{"formula": "wurtzite zinc sulfide", "sg": "P6_3mc, hexagonal", "case": "(10-10) facet, 10.0 Å thick layer", "xc": "DFT (r2SCAN)", "E_vac − E_VBM [eV]": 6.28, "experimental value": "ZnS (phase not stated): ionisation energy 7.5 eV (photothreshold)"}
{"formula": "tetragonal lithium silver gallium telluride LiAgGa2Te4", "sg": "I-4, tetragonal", "xc": "PET-MAD-S 1.6+D3(BJ) (machine-learned potential)", "V/N [Å^3/atom]": 29.6}
{"formula": "rock-salt TiN", "sg": "Fm-3m", "case": "(001) surface, 8.4 Å film", "xc": "DFT-PBE", "N(E) within ~0.2 eV of E_F [states/eV per atom]": 0.529}
{"formula": "monoclinic NbS5Se3W3", "sg": "Cm, monoclinic", "case": "sheet, 1L nanosheet", "xc": "PET-OMAD-S (machine-learned potential)", "remark": "doubtful: it includes the strain energy of another functional's geometry", "heat of formation [eV/atom]": -0.85}
{"formula": "Cd2Zn3Te5", "sg": "I-4m2", "case": "I substituting for Te (site 2 of 3), 20% I", "xc": "RPBE", "remark": "doubtful", "net μ_spin per cell [Bohr magnetons]": 0.343, "maximum local spin moment [Bohr magnetons]": 0.079}
{"formula": "orthorhombic cobalt nickel silicide CoNi2Si6", "sg": "Immm, orthorhombic", "case": "neutral Co vacancy (V_Co), vs. pure elements, 36 atoms/cell", "xc": "PET-OMat-S (machine-learned potential)", "formation energy E_f [eV]": 2.89}
{"formula": "tetragonal ordered CuIn0.5Ga0.5Te2", "sg": "I-4, tetragonal", "case": "Ga-site Pb (Pb_Ga), 1 of 4 replaced", "xc": "PW91", "theoretical energy of the lowest unoccupied state relative to the highest occupied state [eV]": 0.000}
{"formula": "trigonal indium gallium arsenide InGa2As3", "sg": "P3m1, trigonal", "case": "(11-20) facet, 8.2 Å thick layer", "xc": "DFT-PBEsol", "theoretical energy gap [eV]": 1.00}
{"formula": "monoclinic Ge3Pb3Se6Sn2Te2", "sg": "Cm, monoclinic", "xc": "DFT (LDA)", "remark": "doubtful: it includes the strain energy of another functional's geometry", "ΔH_mix relative to SnGe3TeSe3 (Pm) and SnPb3TeSe3 (Pm) [meV/atom]": 34.42}
{"formula": "BiS2", "sg": "C2/m", "xc": "DFT-PBEsol", "heat of formation [eV/atom]": -0.33}
{"formula": "ScY2AlO6", "sg": "P-6m2", "case": "(11-20) surface, 3.5 Å film", "xc": "HSEsol", "CBM depth below vacuum [eV]": 1.93}
{"formula": "anti-NiAs-type niobium nitride", "case": "(10-10) facet, 10.2 Å thick layer", "xc": "DFT-PBEsol", "surface energy σ [J m-2]": 2.59}
{"formula": "gray antimony (Sb)", "xc": "DFT-PBEsol", "V/N [Å^3/atom]": 29.8, "experimental value": "volume 29.96 Å³/atom (4 K, diffraction)"}
{"formula": "TiSnS4", "sg": "C2/m", "xc": "rev-vdW-DF2", "V/N [Å^3/atom]": 21.2}
{"formula": "2H-SSeW", "xc": "hybrid DFT (HSE06)", "theoretical largest energy gap near the Fermi level [eV]": 1.387, "theoretical energy of the lowest unoccupied state relative to the highest occupied state [eV]": 1.387, "experimental value": "SSeW (P3m1): optical gap 1.89 eV (film, 1 layer, 4 K, reflectance contrast and photoluminescence)"}
{"formula": "C40 tantalum digermanide", "xc": "DFT-PBEsol", "heat of formation [eV/atom]": -0.33}